DFT results

With DFT (r2SCAN), we obtain for the (11-20) surface of CaCuP (space group P63/mmc) (6.0 Å film) a CBM depth below vacuum of 3.42 eV. Calculations on a neutral iron-on-cobalt antisite defect in B2 CoFe (32-atom cell, Co-rich) with DFT (PBEsol) yield a formation energy E_f of -0.01 eV. With DFT (PBEsol), we obtain for kesterite Cu2ZnSnSe4 (space group I-4) a calculated widest gap in the density of states around E_F of 0.218 eV and a calculated energy of the lowest unoccupied state relative to the highest occupied state of 0.032 eV. Experiment gives it a band gap of 1.0 eV (kesterite, approximate value). Calculations on monoclinic ZrSnHf2Si2O12 (space group C2) with DFT-LDA yield a cell volume per atom of 19.9 Å^3/atom. Calculations on t-HfO2 with MACE-MPA-0 (machine-learned potential) yield a cell volume per atom of 11.3 Å^3/atom. In the lab, HfO2 (P21/c) shows a volume of 11.53 Å³/atom (diffraction). With DFT (PBEsol), we obtain for a slab model of the (001) surface of ZrC (about 9 Å thick, with Hf for the outermost Zr) a work function of 4.13 eV. With DFT (PBE), we obtain for wurtzite CdTe(10-10) surface (4.0 Å film) an avg. NN distance r_NN of 2.803 angstrom, a vertical distance between the film's topmost and bottommost nuclei of 2.100 angstrom and a minimum interatomic distance of 2.803 angstrom. With DFT (PBEsol), we obtain for tetragonal Sc2Ga4YAlN8 (space group I-4m2) a formation energy per atom of -0.99 eV/atom. Calculations on tetragonal MnFeNi2 (space group I-4m2) with SevenNet-l3i5 (machine-learned potential) yield a formation energy per atom of -0.06 eV/atom. With DFT (PBEsol), we obtain for a neutral nitrogen vacancy (next to 4 Hf and 2 Ti) in cubic Hf3TiN4 (space group Pm-3m) (32-atom cell) a DOS within ~0.4 eV of E_F of 0.380 states/eV per atom. With DFT (PBEsol), we obtain for tetragonal Ba3Sc2O6(101) surface (space group I4/mmm) (12.1 Å film) an avg. NN distance r_NN of 2.180 angstrom, a vertical distance between the film's topmost and bottommost nuclei of 11.57 angstrom and a minimum interatomic distance of 1.923 angstrom. Calculations on monoclinic NaOH(010) surface (6.8 Å film) with SCAN yield an IP of 4.42 eV. Calculations on chalcopyrite ZnSiAs2(110) surface (7.9 Å film) with HSE03 yield a CBM depth below vacuum of 4.40 eV. Calculations on HfZr2S6 (space group P-3m1) with DFT (PBE) (remark: doubtful: it includes the strain energy of another functional's geometry) yield a formation energy per atom of -1.27 eV/atom. With SevenNet-0 (machine-learned potential), we obtain for a neutral oxygen vacancy (site 8 of 9) in trigonal LaYO3 (space group P3m1) (45-atom cell, from the pure elements) a formation energy E_f of 5.49 eV. Calculations on trigonal Pb2SSe(11-20) surface (space group P3m1) (5.0 Å film) with DFT (PBE) yield a calculated electronic band gap of 1.77 eV. Experiment gives bulk PbS0.5Se0.5 (alloy, Fm-3m) a band gap of 0.33 eV (300 K).